First-principles data

At the PET-MAD-S 1.6 (machine-learned potential) level, BaAuP (P63/mmc) shows a volume of 25.7 Å³/atom. At the DFT (r2SCAN) level, K₂PbSSe (P2₁/m) shows a volume of 36.5 Å³/atom. At the DFT (PBEsol) level, Ag₃TeSe₃Br (R3m) shows a volume of 27.3 Å³/atom. At the rev-vdW-DF2 level, wakefieldite (YVO₄) (at 6 GPa) shows a volume of 12.8 Å³/atom. Measurements on YVO4 (I41/amd) at ambient pressure find a volume of 13.28 Å³/atom (diffraction). According to DFT (r2SCAN), TaTi₃ (I4/mmm) has a volume of 17.5 Å³/atom. According to PET-OMat-S (machine-learned potential), AlBN2 (Pmn21) (at 12 GPa) has a volume of 7.8 Å³/atom. According to PET-OMat-S (machine-learned potential), Ru₄Al₃Sn (Pmmm) has a volume of 14.4 Å³/atom. At the AM05 level, CsRbS2 (Imm2) shows a volume of 39.0 Å³/atom. According to HSE03, NbPdGe (P6̄2m) has a volume of 15.8 Å³/atom. According to MACE-MPA-0 (machine-learned potential), fct CoPt has a volume of 13.5 Å³/atom. Measurements on it find a volume of 13.34 Å³/atom (diffraction). According to WC, rock-salt YN has a volume of 14.4 Å³/atom. Experiment gives YN (Fm-3m) a volume of 14.50 Å³/atom (diffraction). At the DFT (r2SCAN) level, TiWCoCu (Pmmm) (+2% uniaxial strain along [001]) shows a volume of 13.2 Å³/atom. At the hybrid DFT (HSE06) level, LiLa₂O₃H (Immm) shows a volume of 12.3 Å³/atom. At the mBEEF level, Hg₃Te₂Cl₂ (I2₁3) shows a volume of 32.5 Å³/atom. As measured, Hg3Te2Cl2 (I213) has a volume of 29.01 Å³/atom (diffraction). According to hybrid DFT (HSE06), Ta₃Nb₂Rh (P4/mmm) has a volume of 17.2 Å³/atom. At the DFT (r2SCAN) level, Ti₆W₃Ni₂Pd (Immm) shows a volume of 14.8 Å³/atom. According to DFT (r2SCAN), ordered Cs₀.₅Na₀.₅SnSb (P3̄m1) has a volume of 35.9 Å³/atom. According to HSE06+D3(BJ), HfZrSnSe6 (P312) (-0.5% biaxial strain in the (0001) plane) has a volume of 24.2 Å³/atom. According to DFT (PBEsol), GaAlP2 (P-4m2) (-2.4% biaxial strain in the (110) plane) has a volume of 19.8 Å³/atom. At the r²SCAN+D3(BJ) level, NaMg₂AlS₄ (I4̄2m) ((100) plane strained biaxially by +1.2%) shows a volume of 22.5 Å³/atom. According to DFT (PBEsol), Zr₂Pt₂GaSb (I4̄2d) (at 4 GPa) has a volume of 19.8 Å³/atom. According to DFT (r2SCAN), Ga₄B₂N₄AsP (Cm) has a volume of 11.9 Å³/atom. At the rVV10 level, YSc₃Al₂N₆ (P2/m) shows a volume of 11.4 Å³/atom. According to hybrid DFT (HSE06), ordered Mg₀.₅Hg₀.₂₅Zn₀.₂₅S (P3m1) has a volume of 22.8 Å³/atom.